Computed values

## Be3Li2KP3 (P6_3/mmc)
r²SCAN+rVV10 results
atomic volume: 16.0 Å^3/atom

## LaNiAl2 (Cmcm)
r²SCAN results
atomic volume: 19.8 Å^3/atom

## TaRbB2O6 (Cmcm)
r²SCAN results
atomic volume: 14.6 Å^3/atom

## potassium metaphosphate (KPO3) (Pbcm)
r²SCAN results
atomic volume: 14.0 Å^3/atom
lab value: KPO3 (Pnma): volume 17.11 Å³/atom (diffraction)

## TlCd2Zr (P4/mmm)
r²SCAN results
atomic volume: 21.7 Å^3/atom

## AlCoSi (F-43m)
r²SCAN+rVV10 results
atomic volume: 13.4 Å^3/atom

## K2Ba(OH)2S·6H2O (P4mm)
r²SCAN+rVV10 results
atomic volume: 9.8 Å^3/atom

## cubic antiperovskite K3OCl
PBE results
atomic volume: 28.4 Å^3/atom

## Cs4RbAu5 (P4/m)
HSEsol results
atomic volume: 36.6 Å^3/atom

## Lu2Ag2OSe3 (P21)
r²SCAN+D4 results
atomic volume: 20.9 Å^3/atom

## Mo3CsO8 (P-3m1)
r²SCAN+U results
atomic volume: 19.8 Å^3/atom

## PbCs (C2/c)
PBE results
atomic volume: 53.5 Å^3/atom

## NiAgCl3 (R-3)
r²SCAN results
atomic volume: 20.8 Å^3/atom

## SrGe2O5 (C2/c)
HSE06 results
atomic volume: 12.0 Å^3/atom

## InGd3N (Pm-3m)
r²SCAN results
atomic volume: 23.2 Å^3/atom
lab value: volume 23.00 Å³/atom (diffraction)

## NiFeSi (Pnma)
PBE results
atomic volume: 11.4 Å^3/atom

## TlRu2La5 (I4/mcm)
PBE results
atomic volume: 29.4 Å^3/atom

## orthorhombic Cu2BaS2
r²SCAN results
atomic volume: 19.2 Å^3/atom
lab value: volume 19.67 Å³/atom (diffraction)

## Fe6Mn4O12Se (I-43m)
r²SCAN+U results
atomic volume: 15.7 Å^3/atom

## ScCdCsS3 (R3m)
r²SCAN results
atomic volume: 25.9 Å^3/atom

## Ag2CO3 (P21/m)
PBE+D3 results
atomic volume: 12.7 Å^3/atom
lab value: volume 12.57 Å³/atom (diffraction)

## LiF (Fm-3m)
PBE0 results
atomic volume: 8.1 Å^3/atom
lab value: volume 8.17 Å³/atom (diffraction)

## Nb2NaH7 (Cmcm)
PBE results
atomic volume: 8.2 Å^3/atom

## rhodium monosilicide (RhSi) (P2_1/c)
r²SCAN results
atomic volume: 13.2 Å^3/atom
lab value: volume 13.04 Å³/atom (diffraction)

## ReOs2O6 (P4_2/mnm)
PBEsol results
atomic volume: 10.7 Å^3/atom

## magnesium dicarbide (MgC2) (P4_2/mnm)
HSE06 results
atomic volume: 12.7 Å^3/atom

## LiClO4·3H2O (P6_3mc)
r²SCAN+D4 results
atomic volume: 8.8 Å^3/atom
lab value: volume 9.38 Å³/atom (diffraction)

## Bi4Ba3Na4 (Immm)
r²SCAN+rVV10 results
atomic volume: 34.3 Å^3/atom

## GaRh2USi (P4/nmm)
r²SCAN results
atomic volume: 17.1 Å^3/atom

## Y2LuLaO6 (R3)
HSE06 results
atomic volume: 14.9 Å^3/atom

## In2Ni3Li3 (I-42d)
r²SCAN results
atomic volume: 13.9 Å^3/atom

## Sc5Y2Cl10 (C2/m)
r²SCAN results
atomic volume: 26.3 Å^3/atom